| Crystal | Symmetry | Case | Functional | Atomic volume [Å³ per atom] | experimental value |
|---|---|---|---|---|---|
| ZnScZr₂ | #25 | at 6 GPa | vdW-DF-C09 | 18.8 | - |
| tin monocarbide (SnC) | #160 | - | r2SCAN | 16.1 | - |
| Ga₃AlAs₄ | #160 | +4.5% uniaxial strain along [1-100] | GFN1-xTB (tight binding) | 23.9 | - |
| Heusler MgNi₂In | #225 | - | MACE-MPA-0 (machine-learned potential) | 14.8 | - |
| KLi₆BiO₆ | #166 | +1.5% uniaxial strain along [1-100] | PBE+D4 | 11.1 | unstrained KLi6BiO6 (R-3m): volume 10.65 Å³/atom (293 K, diffraction) |
| MgCdZnTe₃ | #156 | - | PBEsol | 31.8 | - |
| Na₂Mn₅O₁₀ | #2 | - | PBE+U | 12.8 | - |
| Zr₂HfSe₆ | #164 | - | SevenNet-0 (machine-learned potential) | 23.7 | - |
| TiCuSb | #194 | - | PBE | 17.0 | - |
| zinc-blende cadmium(II) selenide | #216 | - | MACE-MPA-0 (machine-learned potential) | 30.3 | CdSe (P63mc): volume 28.05 Å³/atom (diffraction) |
| IrCoSi4 | P4/mmm | - | PBEsol | 13.8 | - |
| MoReSe₄ | #187 | at 3 GPa | PBE+D3(BJ) | 18.4 | - |